crystal & symmetry & system & functional & remark & result & lab value \\
\hline
HfZr$_3$ & P6$_3$/mmc, hexagonal & biaxial ε$_∥$ = +0.8%, (0001) plane & PET-OMAD-S (machine-learned potential) & - & volume 22 Å3/atom & - \\
ScInSe2Te & - & sheet & HSE06 & doubtful & ionisation energy 6.2 eV & - \\
RhNiAl2 & P4/mmm & - & PBE & - & near-Fermi-level density of states (DOS, window half-width ≈ 0.2 eV) 0.439 states/eV per atom; mean magnitude of the group velocity on the Fermi surface 4.497 10⁵ m/s; shear modulus (VRH average) 78.02 GPa; E$_{Hill}$ 203.9 GPa; elastic stiffness c11 243.8 GPa; elastic stiffness c12 135.5 GPa & - \\
KInHf$_2$O$_6$ & P4/mmm, tetragonal & at a pressure of 5 GPa & PBEsol & - & volume 13 Å3/atom & - \\
calcite-type AlBO$_3$ & - & - & PBEsol & - & formation energy per atom -2.8 eV per atom & - \\
In$_4$PAs$_3$ & P3m1, trigonal & - & PET-OMat-S (machine-learned potential) & - & formation energy per atom -0.2 eV per atom & - \\
YGa$_2$N$_3$ & P3m1, trigonal & - & r²SCAN & doubtful & m$_h$* (harmonic average over directions) 1.078 m_0 & - \\
CaCd2As2 & P-3m1 & -1.5% biaxial strain in the (0001) plane & SevenNet-0 (machine-learned potential) & - & lowest q = 0 optical phonon frequency ν$_{opt}$ (minus sign if imaginary) 58.29 cm-1 & - \\
Cd$_2$SiO$_4$ & Pbam, orthorhombic & - & PBE & without LO-TO splitting & highest-frequency Γ mode without LO–TO splitting 734 cm-1 & - \\
RbCo$_2$As$_2$ & I4/mmm, tetragonal & - & r²SCAN & - & volume 20 Å3/atom & - \\
Ti$_2$InC MAX phase & - & uniaxial strain ε = +2.25% along [11-20] & PBE & - & volume 16 Å3/atom & - \\
zinc-blende HgSe & F-43m & +1.5% biaxial strain in the (001) plane, other dimensions held & PBEsol & - & lowest q = 0 optical phonon frequency ν$_{opt}$ (minus sign if imaginary) 115.1 cm-1 & - \\
Re$_2$S$_3$Se & P3m1, trigonal & - & PBE+D3(BJ) & without LO-TO splitting & highest-frequency Γ mode without LO–TO splitting 367 cm-1 & - \\
MnCo$_3$ & C2/m, monoclinic & - & PBEsol & - & net spin moment 1.4 μ_B/atom & Co0.75Mn0.25 (alloy, Fm-3m): saturation moment per atom 0.5 μB (magnetisation) \\
AlTaO$_4$ & I-4m2, tetragonal & biaxial ε$_∥$ = -3%, (001) plane & r²SCAN & - & strain-induced change in total energy 26.38 meV per atom; ⟨σ$_∥$⟩ (tension positive) -12.06 GPa & - \\
TaW2N3 & C2/m & at 7.5 GPa & LDA & - & near-Fermi-level density of states (DOS, window half-width ≈ 0.4 eV) 0.520 states/eV per atom & - \\
ZrCoSi2 & Pmn21 & - & PBE & - & near-Fermi-level density of states (DOS, window half-width ≈ 0.2 eV) 0.458 states/eV per atom & - \\
NaBiSSe & I4$_1$md, tetragonal & - & PBEsol & - & volume 24 Å3/atom & - \\
Hf$_3$Zr$_2$S$_{10}$ & P-3m1, trigonal & +4.5% shear, axes [1-100] and [11-20] & PBE+D3(BJ) & - & average distance from each atom to its closest neighbor 2.529 Å; minimum first-shell distance around S 2.526 Å; distance from S to its farthest first-shell neighbor 2.569 Å & - \\
CoPt$_2$Ni & Pmmm, orthorhombic & biaxial ε$_∥$ = -4.5%, (001) plane & PBE & - & near-Fermi-level density of states (DOS, window half-width ≈ 0.2 eV) 1.238 states/eV per atom; mean magnitude of the group velocity on the Fermi surface 3.077 10⁵ m/s; spin polarization near the Fermi level -37.52 %; largest single-site spin moment (m$_{max}$) 1.812 μB & - \\
Rb$_2$Li$_3$CrO$_4$ & Ibam, orthorhombic & - & PBE+U & - & net spin moment 0.3 μ_B/atom & - \\
Sc$_2$InN$_3$ & C2/m, monoclinic & - & PBEsol & - & calculated minimum direct energy gap 0.898 eV & - \\
KCoF$_4$ & Amm2, orthorhombic & - & PBE+U & - & formation energy per atom -2.5 eV per atom & - \\
SnSiO4 & P21/c & on the lattice of SnGeO4 & PBE0@PBE & - & calculated minimum direct energy gap 3.365 eV & - \\
ZrRuSi & P-62m, hexagonal & - & PBE & - & cell length a 6.702 Å; unit cell dimension c 3.709 Å; calculated density 7.609 g/cm^3; average distance from each atom to its closest neighbor 2.587 Å; minimum first-shell distance around Ru 2.473 Å; distance from Ru to its farthest first-shell neighbor 3.049 Å & a = 6.684, c = 3.672 Å \\
Zn$_4$InAlO$_7$ & P6$_3$/mmc, hexagonal & - & r²SCAN & - & formation energy per atom -2.0 eV per atom & - \\
Sn$_2$Si$_3$Ge$_5$ & R3m, rhombohedral & uniaxial strain ε = +0.75% along [0001] & GFN1-xTB (tight binding) & - & strain-induced change in total energy 0.469 meV per atom; σ (uniaxial, tension positive) 0.773 GPa & - \\
NiAs-type NiTe & - & - & PBEsol & - & calculated band gap 0.0 eV & - \\
LaYTa$_2$O$_8$ & P2, monoclinic & uniaxial strain ε = +0.5% along [010] & PET-OMAD-S (machine-learned potential) & - & volume 13 Å3/atom & - \\
Ag$_3$Cu$_3$Sn$_2$ & Pm, monoclinic & +3% equibiaxial strain in (001), other strain components zero & PBEsol & - & near-Fermi-level density of states (DOS, window half-width ≈ 0.2 eV) 0.298 states/eV per atom; ⟨σ$_∥$⟩ (tension positive) 5.997 GPa & - \\
ZnFeO$_2$ & P4/mmm, tetragonal & - & PW91 & - & density of states at the Fermi level 0.671 states/eV per atom; mean magnitude of the group velocity on the Fermi surface 1.949 10⁵ m/s; spin polarization near the Fermi level -95.53 %; largest single-site spin moment (m$_{max}$) 3.605 μB & - \\
Ti$_2$Ta$_2$Si$_3$Ge & Pmm2, orthorhombic & biaxial ε$_∥$ = +3.6%, (001) plane & PBEsol & - & near-Fermi-level density of states (DOS, window half-width ≈ 0.2 eV) 0.538 states/eV per atom; strain-induced change in total energy 35.08 meV per atom; ⟨σ$_∥$⟩ (tension positive) 9.678 GPa & - \\